Simulation summary

CsPbErBr6 (P312)
functional: r2SCAN+rVV10
volume: 41.2 Å³/atom

Cs2MnHfSe4 (Fddd)
functional: r2SCAN+rVV10
volume: 35.6 Å³/atom

NbVNi (Imma)
functional: r2SCAN
volume: 13.9 Å³/atom

Sr11Cd6Sb12 (C2/m)
functional: r2SCAN+rVV10
volume: 32.2 Å³/atom
experiment: volume 32.08 Å³/atom (diffraction)

ZnInGa5 (P4/mmm)
functional: r2SCAN
volume: 19.4 Å³/atom

dizirconium silicide (Pnma)
functional: r2SCAN
volume: 19.9 Å³/atom
experiment: Zr2Si (I4/mcm): volume 19.39 Å³/atom (diffraction)

LaMn4Se8 (R-3m)
functional: r2SCAN+rVV10
volume: 25.4 Å³/atom

TlAgCaF6 (P42nm)
functional: r2SCAN
volume: 16.4 Å³/atom

NiMn2S4 (Fd-3m)
functional: r2SCAN
volume: 16.9 Å³/atom

Tl2BeGeTe4 (I-42m)
functional: r2SCAN+rVV10
volume: 29.5 Å³/atom

Rh5InGa4 (P4/mmm)
functional: r2SCAN
volume: 14.1 Å³/atom

Ca2Cu2Zn3 (C2/m)
functional: r2SCAN
volume: 18.9 Å³/atom

SnSb6Te10 (R-3m)
functional: r2SCAN+rVV10
volume: 32.7 Å³/atom

CsY5S8 (C2/m)
functional: r2SCAN+rVV10
volume: 26.9 Å³/atom

RbK2HfI8 (P2/m)
functional: r2SCAN+rVV10
volume: 46.8 Å³/atom

Ti2ZnN (R-3m)
functional: r2SCAN
volume: 12.9 Å³/atom

La6Co2Au (Immm)
functional: r2SCAN
volume: 28.0 Å³/atom

La5Y11O24 (P1)
functional: r2SCAN
volume: 16.0 Å³/atom

Sr4MgNb3O12 (Im-3m)
functional: r2SCAN
volume: 13.0 Å³/atom

LaY3 (P-6m2)
functional: r2SCAN
volume: 34.9 Å³/atom

Mg2Rh4In2B (I4/mmm)
functional: r2SCAN
volume: 15.1 Å³/atom

ThPu2O6 (P-3m1)
functional: r2SCAN
volume: 13.7 Å³/atom

Pt6AuZn (P4/mmm)
functional: r2SCAN
volume: 15.3 Å³/atom

MgHfRuPt (F-43m)
functional: r2SCAN
volume: 16.2 Å³/atom